## ordered Cs0.5Rb0.5I, thin (11-20)-oriented layer, t_film ≈ 11 Å, surface ∥ parent {110}_cubic, outermost Rb → Tl
HSE06 results
VBM depth below vacuum: 5.95 eV

## orthorhombic ordered Ga0.8Al0.2As (100) surface in #44, 6.0 Å thin film
PBEsol results
VBM depth below vacuum: 5.10 eV

## rhombohedral AgSbTe2 (11-20) surface, 8.7 Å thin film
PBE results
VBM depth below vacuum: 4.26 eV

## InSb (110) surface, 6.9 Å thin film
PBEsol results
VBM depth below vacuum: 4.60 eV
experiment: ionisation energy = 4.77 eV (single crystal, (110) face, photoelectric threshold)

## rhombohedral BiP (11-20) surface in #160, 10.2 Å thin film
PW91 results
VBM depth below vacuum: 4.51 eV

## Sn2AsBr in Pmn21, sheet, 1 layer
rev-vdW-DF2 results
VBM depth below vacuum: 5.32 eV

## In2GaP3 in P3m1, (11-20) surface, 6.1 Å film
PBEsol results
VBM depth below vacuum: 5.29 eV

## PTaC2 in R3m, (11-20) surface, 6.1 Å film
PBEsol results
VBM depth below vacuum: 3.98 eV

## ullmannite-type PdSbS (001) surface in #198, 12.5 Å thin film
PBEsol results
VBM depth below vacuum: 4.82 eV

## α-LiAlO2 in R-3m, (11-20) surface, 7.0 Å film
PBEsol results
VBM depth below vacuum: 5.68 eV

## trigonal Mg2SnZn3S3Se3 (10-10) surface in #157, 6.0 Å thin film
PBE results
VBM depth below vacuum: 4.97 eV

## thortveitite-type Mg2As2O7 in C2/m, (110) surface, 15.3 Å film
PBE results
VBM depth below vacuum: 7.59 eV

## romarchite (SnO), ultrathin sheet, layer count 1
LDA results
VBM depth below vacuum: 5.45 eV
experiment: SnO (P4/nmm): ionisation energy = 4.65 eV (film, p-type, measured in air, photoelectron spectroscopy in air)

## tetragonal ordered Cs0.5K0.5F (110) surface in #123, 11.4 Å thin film
PBEsol+D3(BJ) results
VBM depth below vacuum: 5.27 eV

## InGaAl2Sb4 in Cm, (010) surface, 8.8 Å film
HSE06 results
VBM depth below vacuum: 5.13 eV

## orthorhombic ordered Mg0.5Zn0.5O (010) surface in #26, 16.8 Å thin film
r2SCAN results
VBM depth below vacuum: 5.17 eV

## trigonal ordered Cd0.25Zn0.75O (11-20) surface in #156, 8.2 Å thin film
r2SCAN results
VBM depth below vacuum: 6.04 eV

## B1 SrO (110) surface, 9.1 Å thin film
LDA results
VBM depth below vacuum: 3.38 eV

## rhombohedral Sb2SSeTe in #160, ultrathin sheet, layer count 1
r2SCAN+rVV10 results
remark: doubtful
VBM depth below vacuum: 6.02 eV

## rhombohedral ordered NaLiTe0.5Se0.5 (11-20) surface in #160, 4.7 Å thin film
r2SCAN+D3(BJ) results
VBM depth below vacuum: 4.55 eV

## rhombohedral ordered Mg0.4Zn0.6S (11-20) surface in #160, 5.8 Å thin film
r2SCAN results
VBM depth below vacuum: 6.34 eV

## orthorhombic ordered WS1.5Te0.5 in #31, ultrathin sheet, number of layers: 2
LDA results
remark: doubtful
VBM depth below vacuum: 5.92 eV

## monoclinic Nb2SeS3Br4 in #8, ultrathin sheet, number of layers: 3
r2SCAN+D3(BJ) results
VBM depth below vacuum: 5.74 eV

## stishovite (SiO2) in #136, (100) facet, 8.4 Å thin film
r2SCAN results
VBM depth below vacuum: 9.10 eV
experiment: SiO2 (amorphous): ionisation energy = 9.4 eV

## rhombohedral WSSe in #160, ultrathin sheet, number of layers: 2
HSE06@PBE results
remark: doubtful
VBM depth below vacuum: 4.51 eV

## ordered NaIn0.5Ga1.5O3, ultrathin sheet
HSEsol results
remark: doubtful
VBM depth below vacuum: 4.84 eV

## α-GeSe in Pnma, sheet, 1 layer
rev-vdW-DF2 results
VBM depth below vacuum: 4.67 eV
experiment: GeSe (orthorhombic (GeS-type, Pnma)): ionisation energy = 5.47 eV (photoemission)

## hexagonal Na3Bi (0001) surface in #194, 14.4 Å thin film
HSEsol results
VBM depth below vacuum: 3.17 eV

## CuPt-ordered In0.5Al0.5P (11-20) surface, 8.0 Å thin film
PBE0@PBE results
VBM depth below vacuum: 6.30 eV

## β-Zn2V2O7 in C2/m, (110) surface, 15.1 Å film
PW91 results
VBM depth below vacuum: 7.17 eV

## monoclinic In4NPAs2 (010) surface in #8, 4.1 Å thin film
PBE results
VBM depth below vacuum: 5.37 eV

## hexagonal Hf2N2S (11-20) surface in #194, 5.3 Å thin film
revPBE results
VBM depth below vacuum: 5.98 eV